DFT results

orthorhombic CsLuMnTe₃ (Cmcm) was studied in r2SCAN meta-GGA, where its maximum local moment m_max equals 4.26 μB, its spontaneous magnetization equals 0.00 T and its energy change from FM to the most stable non-FM ordering equals -62 meV per magnetic atom.

Within r2SCAN meta-GGA, orthorhombic Cu₂O(SO₄) (Fddd) is found to have a maximum local moment m_max of 0.64 μB, a spontaneous magnetization of 0.00 T and an energy change from FM to the most stable non-FM ordering of -18.3 meV per magnetic atom. Experiment gives Cu2O(SO4) (monoclinic dolerophanite, C2/m) an ordered moment of 0.86 μB (for Cu, 1.5 K, neutron powder diffraction). Experiment gives CuS0.5O2.5 (alloy, C2/m) a saturation moment per atom of 0.0575 μB (along b, 1.5 K, neutron diffraction).

LiNiSnO4 (Imma) was studied in r2SCAN+U, where its maximum local moment m_max equals 1.02 μB, its spontaneous magnetization equals 0.15 T and its energy change from FM to the most stable non-FM ordering equals 4 meV per magnetic atom.

hexagonal MnNiAs (P6₃mc) was studied in r2SCAN meta-GGA, where its maximum local moment m_max equals 3.86 μB, its spontaneous magnetization equals 1.09 T, its spin polarization ratio at the Fermi energy (absolute value) equals 74 % and its energy change from FM to the most stable non-FM ordering equals 84 meV per magnetic atom.

trigonal KNiInF₆ (P312) was studied in r2SCAN+U (remark: the magnetic order is undecided), where its maximum local moment m_max equals 1.75 μB, its spontaneous magnetization equals 0.16 T and its energy change from FM to the most stable non-FM ordering equals 0.0 meV per magnetic atom.

Within r2SCAN+U, tetragonal AgNiFeF₆ (P4₂nm) is found to have a maximum local moment m_max of 4.06 μB, a spontaneous magnetization of 0.30 T and an energy change from FM to the most stable non-FM ordering of -56 meV per magnetic atom.

LuFeO2(OH)2 (Cc) was studied in r2SCAN+U, where its maximum local moment m_max equals 3.93 μB, its spontaneous magnetization equals 0.00 T and its energy change from FM to the most stable non-FM ordering equals -86.1 meV per magnetic atom.

RbGdF4 (P4/mmm) was studied in r2SCAN meta-GGA (remark: the magnetic order is undecided), where its maximum local moment m_max equals 6.89 μB, its spontaneous magnetization equals 0.81 T and its energy change from FM to the most stable non-FM ordering equals 0.0 meV per magnetic atom.

Within r2SCAN+U, monoclinic MgCr₂O₄ (P2/m) is found to have a maximum local moment m_max of 2.41 μB, a spontaneous magnetization of 0.00 T and an energy change from FM to the most stable non-FM ordering of -55 meV per magnetic atom. Measurements on MgCr2O4 (I41/amd) find an ordered moment of 2.08 μB (for Cr, neutron diffraction).

Within r2SCAN+U, trigonal NaNiMoF₆ (P321) is found to have a maximum local moment m_max of 1.75 μB, a spontaneous magnetization of 0.10 T and an energy change from FM to the most stable non-FM ordering of -8 meV per magnetic atom.

Be2MnF6 (C2/c) was studied in r2SCAN+U+rVV10 (remark: the magnetic order is undecided), where its maximum local moment m_max equals 4.12 μB, its spontaneous magnetization equals 0.56 T and its energy change from FM to the most stable non-FM ordering equals 0.0 meV per magnetic atom.

Mn6FeIr2Ga (I41md) was studied in r2SCAN meta-GGA, where its maximum local moment m_max equals 3.73 μB, its spontaneous magnetization equals 0.14 T, its spin polarization ratio at the Fermi energy (absolute value) equals 49 % and its energy change from FM to the most stable non-FM ordering equals -258 meV per magnetic atom.

Within r2SCAN+U, tetragonal LiMn(O₂)(PO₄) (P4₂/m) is found to have a maximum local moment m_max of 2.67 μB, a spontaneous magnetization of 0.00 T and an energy change from FM to the most stable non-FM ordering of -19 meV per magnetic atom.

rhombohedral KNiCl₃ (R-3) was studied in r2SCAN meta-GGA, where its maximum local moment m_max equals 1.63 μB, its spontaneous magnetization equals 0.19 T and its energy change from FM to the most stable non-FM ordering equals -0.1 meV per magnetic atom.

orthorhombic Sr₇Cr₂H₂O₉ (Immm) was studied in r2SCAN+U+rVV10, where its maximum local moment m_max equals 2.16 μB, its spontaneous magnetization equals 0.00 T and its energy change from FM to the most stable non-FM ordering equals -147 meV per magnetic atom.

orthorhombic CsFeScTe₃ (Cmcm) was studied in r2SCAN+rVV10, where its maximum local moment m_max equals 3.28 μB, its spontaneous magnetization equals 0.00 T, its spin polarization ratio at the Fermi energy (absolute value) equals 0.0 % and its energy change from FM to the most stable non-FM ordering equals -43.4 meV per magnetic atom.

Within r2SCAN meta-GGA, BaRuTeO6 (P312) (remark: the magnetic order is undecided) is found to have a maximum local moment m_max of 1.16 μB, a spontaneous magnetization of 0.00 T and an energy change from FM to the most stable non-FM ordering of -1 meV per magnetic atom.

cubic Cu₆CdO₈ (Fm-3m) was studied in r2SCAN meta-GGA (remark: the magnetic order is undecided), where its maximum local moment m_max equals 0.35 μB, its spontaneous magnetization equals 0.08 T, its spin polarization ratio at the Fermi energy (absolute value) equals 19 % and its energy change from FM to the most stable non-FM ordering equals -6 meV per magnetic atom.

cubic GdSi₂ (Fd-3m) was studied in r2SCAN meta-GGA, where its maximum local moment m_max equals 7.28 μB, its spontaneous magnetization equals 1.62 T, its spin polarization ratio at the Fermi energy (absolute value) equals 12 % and its energy change from FM to the most stable non-FM ordering equals 35 meV per magnetic atom.

Within DFT (PBE), CsCr2Cl6 (Fd-3m) is found to have a maximum local moment m_max of 3.08 μB, a spontaneous magnetization of 0.32 T, a spin polarization ratio at the Fermi energy (absolute value) of 100 % and an energy change from FM to the most stable non-FM ordering of 22 meV per magnetic atom.

Within DFT (PBEsol), monoclinic FeV₂S₄ (C2/m) is found to have a maximum local moment m_max of 0.91 μB, a spontaneous magnetization of 0.00 T, a spin polarization ratio at the Fermi energy (absolute value) of 0.0 % and an energy change from FM to the most stable non-FM ordering of -19 meV per magnetic atom.

triclinic FeO(OH) (P1) was studied in r2SCAN meta-GGA, where its maximum local moment m_max equals 3.85 μB, its spontaneous magnetization equals 0.96 T and its energy change from FM to the most stable non-FM ordering equals -210 meV per magnetic atom. Measurements on FeO(OH) (Pnma) find an ordered moment of 3.64 μB (for Fe, at 65 K, by neutron diffraction, on a powder). Measurements on FeO(OH) (α, goethite, Pnma) find a saturation magnetisation of 0.0025 T (298 K, approximate, weak ferromagnetism of antiferromagnet).

Within DFT (PBE), orthorhombic Eu₂MgAg (Amm2) is found to have a maximum local moment m_max of 6.91 μB, a spontaneous magnetization of 0.00 T, a spin polarization ratio at the Fermi energy (absolute value) of 0.0 % and an energy change from FM to the most stable non-FM ordering of -1 meV per magnetic atom.

Within r2SCAN meta-GGA, cubic YMgMn₄ (F-43m) is found to have a maximum local moment m_max of 3.79 μB, a spontaneous magnetization of 0.00 T, a spin polarization ratio at the Fermi energy (absolute value) of 0.0 % and an energy change from FM to the most stable non-FM ordering of -178 meV per magnetic atom.

Within r2SCAN meta-GGA, rhombohedral Y₂Co₃Ni (R-3m) is found to have a maximum local moment m_max of 1.57 μB, a spontaneous magnetization of 0.39 T, a spin polarization ratio at the Fermi energy (absolute value) of 26 % and an energy change from FM to the most stable non-FM ordering of 5 meV per magnetic atom.

tetragonal VReO₄ (I4₁md) was studied in r2SCAN+U, where its maximum local moment m_max equals 1.54 μB, its spontaneous magnetization equals 0.73 T, its spin polarization ratio at the Fermi energy (absolute value) equals 100 % and its energy change from FM to the most stable non-FM ordering equals 16.7 meV per magnetic atom.

K2FeGaO4 (P1) was studied in r2SCAN+rVV10, where its maximum local moment m_max equals 3.51 μB, its spontaneous magnetization equals 0.00 T and its energy change from FM to the most stable non-FM ordering equals -346 meV per magnetic atom.

Sc6Fe14Co8Al (Fm-3m) was studied in r2SCAN meta-GGA, where its maximum local moment m_max equals 2.86 μB, its spontaneous magnetization equals 1.31 T, its spin polarization ratio at the Fermi energy (absolute value) equals 24 % and its energy change from FM to the most stable non-FM ordering equals 102 meV per magnetic atom.

cubic GdRh₆InB₂ (Fm-3m) was studied in r2SCAN meta-GGA, where its maximum local moment m_max equals 7.05 μB, its spontaneous magnetization equals 0.48 T, its spin polarization ratio at the Fermi energy (absolute value) equals 5 % and its energy change from FM to the most stable non-FM ordering equals 16 meV per magnetic atom.

orthorhombic GdTiO₃ (Pnma) was studied in r2SCAN+U, where its maximum local moment m_max equals 6.83 μB, its spontaneous magnetization equals 1.18 T and its energy change from FM to the most stable non-FM ordering equals -25 meV per magnetic atom. Measurements on GdTiO3 (Pnma) find a saturation moment per atom of 1.16 μB (at high field, magnetization).

Fe2RhSi (F-43m) was studied in r2SCAN meta-GGA, where its maximum local moment m_max equals 3.02 μB, its spontaneous magnetization equals 1.24 T, its spin polarization ratio at the Fermi energy (absolute value) equals 32 % and its energy change from FM to the most stable non-FM ordering equals 163 meV per magnetic atom.

monoclinic Li₃Ni₂RuO₆ (C2) was studied in r2SCAN+U, where its maximum local moment m_max equals 1.70 μB, its spontaneous magnetization equals 0.00 T and its energy change from FM to the most stable non-FM ordering equals -4.2 meV per magnetic atom.